LAK gives Vac_Pt[0] in NbPtS3Se in Pm, no. 6 (24-atom cell, from the pure elements) (remark: doubtful: it includes the strain energy of another functional's geometry) a formation energy of 0.05 eV.

HSE06 hybrid DFT predicts that AgCu2AuSn2 in C2/c, no. 15 has a density of electronic states g(E) within roughly 0.4 eV on either side of the Fermi level of 0.284 states/eV per atom.

HSE06 hybrid DFT predicts that the (11-20) surface of Be2Hf in P6/mmm (11.3 Å film) has a vacuum work function of 4.36 eV.

CHGNet 0.3.0+D3(BJ) (machine-learned potential) gives RbLaS2 in R-3m, no. 166 a V/N of 29.8 Å3/atom. Measurements on it find a volume of 30.54 Å³/atom (293 K, diffraction).

SevenNet-l3i5 (machine-learned potential) predicts that a (001)-oriented surface of Co2Ni8Zn in C2/m, no. 12 (10.6 Å film) has a surface energy per unit area of 2.49 J/m2.

GGA-PBEsol gives the (001) surface of B-Ta2O5 in C2/c (8.0 Å film) a calculated energy gap of 2.95 eV. Measurements on bulk Ta2O5 (phase not stated) find a band gap of 4.0 eV.

SCAN gives a neutral Cd interstitial in Cd4Zn2S3Te3 in P3m1 (36-atom cell) a calculated largest Eg near the Fermi energy of 0.463 eV and a calculated occupied-unoccupied gap of 0.463 eV.

rVV10 gives Te2As2S in P-1, no. 2 a lowest optical-branch frequency at the BZ center (negative for an imaginary mode) of 42.53 1/cm.

HSE06 hybrid DFT gives a (010)-oriented surface of CdZn3S3Se in Cm, no. 8 (5.9 Å film) a conduction band minimum below the vacuum level of 3.33 eV.

optB88-vdW gives a (010)-oriented surface of Cs2SiH2F4 in C2/m, no. 12 (5.9 Å film) a surface energy per unit area of 0.54 J/m2.

HSE06 hybrid DFT gives a (11-20)-oriented surface of MgZn3SSe3 in P3m1, no. 156 (4.0 Å film) a calculated energy gap of 3.93 eV.

r2SCAN meta-GGA predicts that Pd6ZnIn5 in C2/m has a unit-cell parameter a of 7.895 Å, a length of lattice vector b of 13.76 Å and a unit-cell parameter c of 4.567 Å.

r²SCAN+rVV10 predicts that Vac_Se[0] (next to 2 Mo and 1 Ti) in TiMo2NbSe8 in Pmm2, no. 25 (24-atom cell) has a density of electronic states g(E) within roughly 0.4 eV on either side of the Fermi level of 0.466 states/eV per atom.

GGA-PBEsol gives the (11-20) surface of CrIr2Pd in R-3m (5.4 Å film) a vacuum work function of 5.04 eV.

HSE06 hybrid DFT predicts that Co_Al in calcium titanate-type magnesium aluminate (1 in 20) has a unit-cell parameter a of 2.778 Å, a length of lattice vector b of 9.175 Å, a unit-cell parameter c of 9.371 Å, an average distance from the dopant site to its 6 nearest neighbors of 1.985 Å and a relative change in mean atomic volume of 0.514 %.

PBEsol+D3(BJ) predicts that P_Ga[0] (site 3 of 4) in InGa4BP6 in P3m1, no. 156 (48-atom cell, from the pure elements) (remark: doubtful: it includes the strain energy of another functional's geometry) has a formation energy of 2.59 eV.

SOGGA predicts that a (10-10)-oriented surface of CaAg2In in P63/mmc, no. 194 (8.2 Å film) has a vacuum work function of 3.41 eV.

GGA-PBEsol predicts that Ag2HgGeSOTe2 in P1, no. 1 has a bulk modulus B of 52 GPa.

r2SCAN meta-GGA gives Ge substituting for Ta in beta-TaNO in P21/c (1 in 8) a total magnetic moment per cell of 1 μ_B and a largest local magnetic moment (spin contribution) of 0.497 μ_B.

GGA-PBEsol gives a (110)-oriented surface of ordered Zr0.8Ti0.2N in I4/m, no. 87 (10.0 Å film) a density of electronic states g(E) within roughly 0.2 eV on either side of the Fermi level of 0.375 states/eV per atom.

vdW-DF-C09 predicts that Ti2Cu3Ga in P2/m, no. 10 has a density of electronic states g(E) within roughly 0.4 eV on either side of the Fermi level of 0.987 states/eV per atom, a spin polarization near EF of 5.43 % and a largest local magnetic moment (spin contribution) of 0.604 μ_B.

HSE06 hybrid DFT gives a (11-20)-oriented surface of YScSe2 in R3m, no. 160 (3.8 Å film) a vacuum work function of 3.62 eV.

r²SCAN+D3(BJ) gives a (110)-oriented surface of MgZr2Au3 in P4/mmm, no. 123 (8.7 Å film) a vacuum work function of 3.89 eV.

r2SCAN meta-GGA gives Hf2ZrAlN in Cmc21, no. 36 a mean bond length at the Zr site for 2-fold coordination of 2.279 Å.

GGA-PBEsol gives Y_Te in γ-tellurium dioxide (1 in 8) a substitution energy E_sub of -5.67 eV.

r2SCAN meta-GGA gives Vac_Ta[0] (next to 12 Ta and 2 W) in Ta5W in Cmmm, no. 65 (24-atom cell) a density of electronic states g(E) within roughly 0.4 eV on either side of the Fermi level of 1.036 states/eV per atom.

PET-OMat-S (machine-learned potential) predicts that Zr3NbN3 in Cmcm, no. 63 has a V/N of 13.4 Å3/atom.

GGA-PBEsol gives Li4S3OH4 in Pm, no. 6 an average ε∞ of 3.276 and a long-wavelength index of refraction (isotropic average) of 1.810.

GGA-PBEsol predicts that Cu2AgTaSSe3 in Cm, no. 8 has a harmonic mean of the directional hole effective masses of 0.624 m_0, a shear modulus (VRH average) of 20.05 GPa, an E_VRH of 50.53 GPa, a frequency of the highest optical mode at Γ in the computed cell of 394.1 1/cm, an excess enthalpy over a mechanical mixture of R3m Ag3TaSSe3 and R3m Cu3TaSSe3 of -6.759 meV atom⁻¹ and a VRH Poisson's ratio of 0.260.

HSE06 hybrid DFT predicts that Mo4AlSi3Ge4 in Imm2, no. 44 (remark: doubtful: it includes the strain energy of another functional's geometry) has a ΔEf of -0.32 eV atom⁻¹.

SOGGA predicts that a (110)-oriented surface of Hf3Zr2C2N3 in I4mm, no. 107 (4.6 Å film) (remark: doubtful: the k-mesh, or the interpolation on it, may be too coarse) has a vacuum work function of 2.64 eV.

r2SCAN meta-GGA gives Sr6Ga9Al13Zn2 in C2, no. 5 (middle pair) (remark: doubtful) an E_int of the pair (< 0 for attraction) of 0.059 eV.